First-principles data

Task: estimate the r2SCAN result for HfTa (Fd-3m) (on the lattice of HfW).
Answer: lowest optical phonon at the zone centre (negative if imaginary) 43.18 cm⁻¹

Q: What does r2SCAN give for AsB₄P₂Sb (P-4m2, #115)?
A: The hole mass (harmonic mean over directions) is 0.240 m_e.

Task: estimate the TM result for Ni₆WZn (P4/mmm, #123) (remark: doubtful: the cell isn't fully relaxed).
Answer: volume 11.2 Å³/atom

Q: What does PET-OMAD-S (machine-learned potential) give for wurtzite InN (P63mc) (remark: without LO-TO splitting)?
A: The highest zone-center phonon frequency is 555 cm-1.
In the lab, InN (F-43m) shows a highest zone-centre phonon of 457 cm⁻¹ (film, Raman scattering).

Q: What does N12 give for AgAsO₄Sr (Cmcm, #63)?
A: The mean electron effective mass is 0.38 m_e.

Q: What does r2SCAN+D3(BJ) give for Hf4Se3S5 (P3m1) (remark: without LO-TO splitting)?
A: The highest zone-center phonon frequency is 320 cm-1.

Task: estimate the PET-OMat-S (machine-learned potential) result for Au₄InPd (C2/m, #12).
Answer: volume 18.1 Å³/atom

Task: estimate the MS2 result for NiRu₂ (P-3m1, #164).
Answer: volume 12.6 Å³/atom

Task: estimate the HSEsol+SOC result for LaNiSb (P6₃/mmc, #194).
Answer: density of states within about 0.2 eV of the Fermi level 0.270 states/eV per atom

Task: estimate the MACE-MPA-0 (machine-learned potential) result for BaBiRb (P6₃/mmc, #194).
Answer: bulk modulus 21 GPa

Task: estimate the PBEsol result for GePb₂Sn (Pmm2, #25).
Answer: bulk modulus 38 GPa

Task: estimate the GW (G₀W₀@PBEsol) result for NaPtO6I (P312).
Answer: computed band gap 3.72 eV

Task: estimate the HSE06 result for As₂Ga₇Sb₅ (R3m, #160) (pressurized to 1 GPa).
Answer: computed smallest direct gap 0.250 eV

Q: What does r2SCAN+D3(BJ) give for As₂S₆Ti (R3, #146) (under biaxial strain of +0.75% in the (0001) plane) (remark: without LO-TO splitting)?
A: The highest zone-center phonon frequency is 408 cm-1.

Q: What does N12 give for BIn₃N₃P (P3m1, #156) (under biaxial strain of -2% in the (11-20) plane) (remark: without LO-TO splitting)?
A: The highest zone-center phonon frequency is 979 cm-1.

Q: What does r2SCAN give for Ga₂MoTa₂V (P-4m2, #115)?
A: The density of states within about 0.2 eV of the Fermi level is 0.354 states/eV per atom.